According to PBE+D3(BJ), monoclinic HfPtS4 (P2/m) ((100)-plane biaxial strain: +1.5%, cell clamped out of plane) has a direction-averaged hole mass m_h (harmonic mean) of 0.639 m₀, an E(ε) − E(0) of 4.209 meV atom⁻¹ and an average in-plane stress (tensile positive) of 2.333 GPa. At the BLYP level, pyrite FeS2 (Pa-3) shows a minimum optical phonon frequency ω_min at the Γ point (imaginary modes negative) of 203.2 cm⁻¹. According to DFT-PBEsol, tetragonal VNbMo2O10 (P4mm) (shear strain of +3.6% between the [001] and [100] directions) has an average DOS within approximately ±0.4 eV of the Fermi level of 0.264 states/eV per atom, a spin polarization around the Fermi energy of -4.31 % and a largest local spin magnetic moment μ_spin of 0.481 μB. At the DFT-r2SCAN level, orthorhombic KLuHf2Se6 (Amm2) shows a direction-averaged hole mass m_h (harmonic mean) of 0.721 m₀. At the DFT (LDA) level, NaCl-type tin antimonide (uniaxial ε_[001] = +1%, ε_⊥ = 0) shows an average DOS within approximately ±0.2 eV of the Fermi level of 0.443 states/eV per atom, an average Fermi velocity of 13.61 10⁵ m/s, an E(ε) − E(0) of 1.063 meV atom⁻¹ and a stress along the uniaxial loading direction (positive for tension) of 1.434 GPa. At the DFT-PBEsol level, chalcopyrite copper indium selenide shows an average volume per atom of 24 Å³ per atom. In the lab, it shows a volume of 24.24 Å³/atom (diffraction). According to DFT-PBEsol, monoclinic Y3In2Al2GaN8 (Cm) (uniaxial strain ε = +1.2% along [100]) has an average volume per atom of 12 Å³ per atom. At the DFT-PBEsol level, Ta4Co6AgCu (Cm) shows an average volume per atom of 13 Å³ per atom. According to rVV10, CdSn5O6 (Pm) has a direction-averaged hole mass m_h (harmonic mean) of 1.290 m₀. At the DFT-PBE level, cubic CuZr (Pm-3m) ((111)-plane biaxial strain: +1.5%) shows an average volume per atom of 18 Å³ per atom. At the r²SCAN+D3(BJ) level, rutile-type silicon(IV) oxide shows a calculated band gap E_g of 6.0 eV. In experiments on it, the optical gap is 8.75 eV (single crystal, 290 K, optical absorption threshold). At the DFT-PBEsol level, tetragonal Ga3SbS4 (I4/mmm) ((001)-plane biaxial strain: -3%) (remark: doubtful) shows an average DOS within approximately ±0.2 eV of the Fermi level of 0.436 states/eV per atom. At the PET-MAD-S 1.6 (machine-learned potential) level, trigonal HfTi2MoN4 (P3m1) shows a K_0 of 247 GPa. According to PBE+D3(BJ), rhombohedral ordered WSe0.25S1.75 (R3m) ((0001)-plane biaxial strain: +1%, cell clamped out of plane) has a calculated direct band gap of 1.668 eV. According to DFT-HSE06, trigonal ScInGa2S6 (P-3m1) (remark: doubtful: the result may owe much to the strain of another method's geometry) has a calculated band gap E_g of 0.9 eV. According to SevenNet-0 (machine-learned potential), monoclinic Ge2HfN4 (Cc) ((100)-plane biaxial strain: +1%) has an E(ε) − E(0) of 2.241 meV atom⁻¹ and an average in-plane stress (tensile positive) of 2.925 GPa. According to r²SCAN+D3(BJ), orthorhombic AlB3N4 (Imm2) (under 4 GPa) has a maximum first-shell Al–neighbour separation r_max of 1.680 Å and a volume change of -8.764 %. At the DFT-PBE level, Pb2TiSnO6 (P4/mmm) shows an average volume per atom of 13 Å³ per atom. According to HSE06@PBE, a 2D form of ordered ZrS0.25Se1.75 (both in-plane lattice constants changed by +1.5%) has an IP of 6.3 eV. At the DFT-PBEsol level, monoclinic ordered Ge0.25Si0.75 (Cm) (uniaxial strain ε = +1% along [100]) shows an electron effective mass of 0.27 m₀. At the PW91 level, α-Sn (Fd-3m) shows an average DOS within approximately ±0.2 eV of the Fermi level of 0.082 states/eV per atom. According to DFT-r2SCAN, Rh (Fd-3m) has an average DOS within approximately ±0.2 eV of the Fermi level of 1.425 states/eV per atom, a spin polarization around the Fermi energy of -48.57 % and a largest local spin magnetic moment μ_spin of 1.380 μB. According to PET-OMat-S (machine-learned potential), hexagonal BaAgBi (P6_3/mmc) (under 1 GPa) has an average volume per atom of 33 Å³ per atom. In the lab, BaAgBi (P63/mmc) at ambient pressure shows a volume of 32.39 Å³/atom (diffraction). According to DFT-PBE, MgFe3B2 (P6422) has a net magnetization of 0.8 μB per atom.